ZrTiO4 in Pmn21 | rigid-ion Morse (force field) | volume 19.3 Å³ per atom
orthorhombic PtGe, (010) surface, 5.5 Å thick layer | DFT (PBEsol) | work function 4.77 eV
NbMoS2Se2 in P3m1, No. 156, neutral Nb monovacancy, 24-atom host supercell, chemical potentials taken from the elemental phases | PET-OMat-S (machine-learned potential) (remark: doubtful: it includes the strain energy of another functional's geometry) | formation energy 4.39 eV
MgCd3O4 in P3m1 | DFT (PBEsol) (remark: doubtful: the cell and its end members may not have kept one structure) | energy of mixing from CdO and MgO in the P63mc structure 34.81 meV/atom
SnGe3 in P1, neutral Ge-on-Sn antisite (next to 3 Ge and 1 Sn), 24-atom cell, Sn-rich | PET-OMAD-S (machine-learned potential) | formation energy -0.22 eV
LiCa3MgB3N6 in R-3m, No. 166 | DFT (PBEsol) | mean electron effective mass 0.39 electron masses
alpha-MnTe in P63/mmc, (11-20) surface, 4.2 Å film | DFT (PBE) (remark: not the ground state) | net magnetic moment 2.27 μB per atom
FeCoPd2 in Pmmm, No. 47, Ga on the Fe site, sublattice concentration 1/8 | DFT (PBE) | lattice constant a 2.700 Å | lattice constant b 3.750 Å | lattice constant c 5.409 Å | mean distance from the doped site to its 12 nearest neighbours 2.719 Å | change in volume per atom 0.394 %
NbVN2 in P3m1 | PET-MAD-S 1.6 (machine-learned potential) | lowest optical phonon at the zone centre (negative if imaginary) 112.0 cm⁻¹
Al2PAs in Cm, No. 8, Sn on the As site (site 3 of 3), dopant: Sn, 8.33% | DFT (r2SCAN) (remark: doubtful) | computed widest gap near the Fermi level 0.663 eV
HfSi3O8 in P2/m, N substituting for O (site 2 of 4), 12.5% N | DFT (PBE) | net spin moment of the cell 1 μB
MoSeTe in P-3m1, No. 164 | GLLB-SC | computed band gap 0.59 eV
VNbC2 in C2/m, No. 12 | DFT (PBEsol) | density 7.019 g/cm³ | mean distance to the nearest neighbour 2.104 Å | lattice constant a 13.28 Å | lattice constant b 3.043 Å | lattice constant c 6.061 Å | β of the conventional cell 103.3 °
Mo4Cr4CN7 in P3m1, No. 156 | rev-vdW-DF2 (remark: doubtful) | density of states within about 0.4 eV of the Fermi level 0.586 states/eV per atom
BN in Fmm2, sheet, 3 layers | rev-vdW-DF2 | cleavage energy 0.37 J/m²
AgInI4 in P2/m, No. 10, 2D form, number of layers: 2 | MACE-MPA-0+D3(BJ) (machine-learned potential) | cleavage energy 0.26 J/m²
YAl2Si2 in P-3m1, No. 164 | DFT (PBEsol) | lattice constant a 4.176 Å | lattice constant c 6.494 Å | density 3.369 g/cm³ | mean distance to the nearest neighbour 2.581 Å | shortest distance between two atoms 2.493 Å [expt.: a = 4.195, c = 6.581 Å (diffraction)]
Sn2S3Se in C2/m, No. 12, 2D form, 1 monolayer | HSE06@PBE | computed smallest direct gap 1.798 eV
YInN2 in Imm2, No. 44 | HSEsol | computed widest gap near the Fermi level 0.756 eV | computed gap between filled and empty levels 0.756 eV
Al4N3F3 in C2, No. 5, (100) surface, 4.1 Å thick layer | DFT (PBEsol) | electron affinity 3.98 eV
Ga5Al2PAs6 in Cm, Zn substituting for Al (site 2 of 2), 1 in 6 | r2SCAN+rVV10 (remark: doubtful: it includes the strain energy of another functional's geometry) | substitution energy 1.25 eV
Ge3N4 in I-43d, No. 220, C on the N site, sublattice concentration 1/16 | hybrid DFT (HSE06) | computed widest gap near the Fermi level 2.381 eV | computed gap between filled and empty levels 2.381 eV | net spin moment of the cell 1 μB | largest spin moment on one atom 0.407 μB
MoCrTe4 in P-6m2, No. 187 | DFT (r2SCAN) | density of states within about 0.4 eV of the Fermi level 0.301 states/eV per atom | spin polarisation near the Fermi level 50.91 % | largest spin moment on one atom 2.877 μB
GdB12 in Fm-3m | DFT (PBEsol) | density of states within about 0.4 eV of the Fermi level 0.087 states/eV per atom | spin polarisation near the Fermi level -18.04 % | largest spin moment on one atom 6.716 μB
KLaZrSnO6 in I4/mmm, No. 139 | r2SCAN+D3(BJ)-ATM (remark: doubtful) | hole mass (harmonic mean over directions) 1.548 m_e
Ca4F6BrCl in Pm, No. 6 | PET-MAD-S 1.6 (machine-learned potential) | volume 17.4 Å³ per atom
PdNiGeSi in Pmn2_1, No. 31, (100) surface, 8.4 Å thick layer | MACE-MPA-0 (machine-learned potential) | surface energy 1.32 J/m²
NaCl-type LaP, (001) surface, 15.1 Å thick layer | PET-OMat-S (machine-learned potential) | surface energy 0.59 J/m²
rock-salt LaSe in Fm-3m, (110) surface, 17.0 Å film | r2SCAN+D3(BJ) | surface energy 1.17 J/m²
Hg5Se4Te in I-4m2, (100) surface, 8.8 Å film | DFT (LDA) | ionization potential 5.30 eV
Ta6C2N in P312, No. 149, (11-20) surface, 10.8 Å thick layer | DFT (r2SCAN) | surface energy 3.68 J/m²
TaB in Fm-3m, No. 225, (001) surface, 4.6 Å thick layer | DFT (PBE) | work function 4.57 eV [expt.: TaB (Cmcm): work function 2.89 eV]